SnSTe (P3m1, trigonal), +2% strain applied along the [0001] axis by PBE+D3(BJ) → calculated band gap 0.0 eV
ordered ZnTe0.75S0.25 (P-43m, cubic), under biaxial strain of -2.4% in the (001) plane by PBE+D3(BJ) → volume 26 Å³ per atom
rutile hafnia, +1% strain applied along the [110] axis by HSE03 → calculated band gap 5.2 eV [experiment: HfO2 (phase not stated): band gap = 6.0 eV (gate dielectric)]
ordered Fe2As0.5P0.5 (P4mm, tetragonal), under biaxial strain of -2.4% in the (001) plane by PBEsol → lattice constant a 3.407 Å, lattice constant c 5.807 Å, density 8.111 g/cm³, mean distance to the nearest neighbour 2.243 Å, shortest distance from Fe to its first shell of neighbours 2.199 Å, longest distance from Fe to its first shell of neighbours 2.741 Å
Pb2MgTeO6 (P4/mmm, tetragonal), P4/mmm-type order, 67% pairs of dissimilar atoms by PBE → volume 13 Å³ per atom [experiment: Pb2MgTeO6 (Fm-3m): volume = 12.72 Å³/atom (diffraction)]
NiCoCuO4 (Pnma, orthorhombic) by PBE+U → volume 11 Å³ per atom
Ag2PtCeMg4 (R-3m, rhombohedral), -1% strain applied along the [11-20] axis by PBEsol → volume 20 Å³ per atom
ordered Ga0.2Al0.8P (I-4m2, tetragonal), under biaxial strain of +1% in the (001) plane by PBE → lattice constant a 3.935 Å, lattice constant c 27.23 Å, density 2.619 g/cm³, mean distance to the nearest neighbour 2.391 Å, shortest distance from Al to its first shell of neighbours 2.388 Å, longest distance from Al to its first shell of neighbours 2.392 Å
CuGe2SnO5 (P3m1, trigonal) by rev-vdW-DF2 → density of states within about 0.2 eV of the Fermi level 0.259 states/eV per atom
LiCs2SbI6 (Fm-3m, cubic) by r2SCAN → hole mass (harmonic mean over directions) 1.005 m_e
Sr2HfPbO6 (Fm-3m), at 5 GPa by HSE03 → calculated band gap 4.4 eV
Fe5Si3 (P63/mcm, hexagonal) by PBE → volume 11 Å³ per atom [experiment: volume = 11.58 Å³/atom (diffraction)]